DFT results

Experimentally, CuAlSe2 (I-42d) has a band gap of 2.7 eV (chalcopyrite, direct) and a band gap of 2.74 eV (single crystal, 77 K, photoreflectance A exciton). HSE gives chalcopyrite CuAlSe2 (I-42d) a calculated least direct gap of 2.33 eV and a calculated band gap with spin-orbit coupling of 2.29 eV.

r²SCAN predicts that the Ac-Th-Bi compound Ac3ThBi4 (Pm-3m) has a formation energy of -1.14 eV per atom.

r²SCAN predicts that Ti2SiC (P63/mmc) has a bulk modulus of 175 GPa.

r2SCAN+rVV10 predicts that the Pa-U-Mo-Re compound PaU3MoRe (P3m1) has a bulk modulus of 192 GPa.

r2SCANh gives the aluminum rhenium oxide AlRe3O12 (C2/c) a formation energy of -1.88 eV per atom.

r2SCAN+rVV10 gives the K-Ca-Bi compound K2CaBi2 (P4/mbm) a magnetic moment of 0.00 μB per atom.

r2SCAN, for one domain at 0 K gives the beryllium aluminum hafnium nitride BeAl2HfN4 (Pc) a size of the longitudinal piezoelectric coefficient d along c of 15.3 pC/N.

r²SCAN gives the Li-Nb-Ir compound LiNbIr6 (Fm-3m) a magnetic moment of 0.00 μB per atom.

r²SCAN predicts that the (11-21) surface of Al5BO5 (P3) has a surface energy of 1.63 J/m².

r2SCAN+U gives the barium iron tungsten oxide Ba2FeWO6 (I4/mmm) (temperature: 300) a share of the heat-carrying phonons' scattering that is by four-phonon collisions at 300 K by the Boltzmann equation in r2SCAN+U of 5.9 % and a free path beyond which half of the heat is carried at 300 K by the Boltzmann equation in r2SCAN+U of 15.4 nm.

HSE gives the lithium gold aluminum antimonide Li2AuAlSb2 (I-42d) a calculated band gap of 1.00 eV.

r²SCAN predicts that the niobium germanide NbGe2 (Fddd) has a volume of 16.3 Å³ per atom.